crystal & space group & system & method & remark & result & lab value \\
\hline
Sn2ZrHf2Se10 & P-3m1 & - & r2SCAN+rVV10 & - & computed maximum gap around the Fermi energy 0.686 eV; computed HOMO-LUMO energy gap ΔE_HL 0.686 eV & - \\
YScGe2O7 & C2 & neutral O vacancy (site 2 of 4), 33-atom cell & DFT (r2SCAN) & - & computed maximum gap around the Fermi energy 3.772 eV; computed HOMO-LUMO energy gap ΔE_HL 3.772 eV & - \\
VBiPbO5 & P-1 & neutral vanadium monovacancy, calculated in a cell of 32 atoms & BEEF-vdW & doubtful & computed maximum gap around the Fermi energy 0.748 eV & - \\
CdCN2 & R-3m & Pb substituting for Cd, 1 in 13 & M08-SO & - & computed maximum gap around the Fermi energy 6.078 eV; computed HOMO-LUMO energy gap ΔE_HL 6.078 eV & - \\
Pb2SeO4F2 & C2/c & N substituting for O (site 1 of 2), 1 in 16 & HISS & - & computed maximum gap around the Fermi energy 3.380 eV; computed HOMO-LUMO energy gap ΔE_HL 3.380 eV; total magnetization of the cell 1 μ_B; highest spin moment of any atom 0.672 μ_B & - \\
YH6Cu3O6Cl3 & P-3m1 & Se atom occupying a Cl lattice site (14-fold site), substitution level 1/6 & optPBE-vdW & not the ground state & computed maximum gap around the Fermi energy 2.261 eV; computed HOMO-LUMO energy gap ΔE_HL 0.000 eV & - \\
Al3InP2Sb2 & P3m1 & neutral antisite Sb on the In sublattice, calculated in a cell of 32 atoms & evGW@r2SCAN & - & computed maximum gap around the Fermi energy 0.456 eV; computed HOMO-LUMO energy gap ΔE_HL 0.456 eV & - \\
wurtz-stannite CdCu2SiS4 & - & Pt atom occupying a Cd lattice site, substitution level 1/4 & HISS & - & computed maximum gap around the Fermi energy 1.513 eV; computed HOMO-LUMO energy gap ΔE_HL 0.932 eV & undoped CdCu2SiS4 (orthorhombic, Pmn21): band gap 2.45 eV \\
AgNCO & Cmcm & - & vdW-DF2 & - & computed maximum gap around the Fermi energy 2.086 eV; computed HOMO-LUMO energy gap ΔE_HL 2.086 eV & optical gap 4.0 eV (optical) \\
GeTe & - & Br atom occupying a Te lattice site (2-fold site) in a sheet, substitution level 1/16 & rev-vdW-DF2 & doubtful & computed maximum gap around the Fermi energy 0.281 eV & - \\
Ca2SrN2 & P-3m1 & P atom occupying a N lattice site, substitution level 1/12 & DD-r2SCANH & - & computed maximum gap around the Fermi energy 3.128 eV; computed HOMO-LUMO energy gap ΔE_HL 3.128 eV & - \\
CaIrO3-type MgGeO3 & - & Pt atom occupying a Ge lattice site, substitution level 1/6 & hybrid DFT (HSE06) & - & computed maximum gap around the Fermi energy 4.350 eV; computed HOMO-LUMO energy gap ΔE_HL 4.350 eV & undoped MgGeO3 (Pbca): optical gap 5.68 eV (polycrystal, 295 K, diffuse reflectance) \\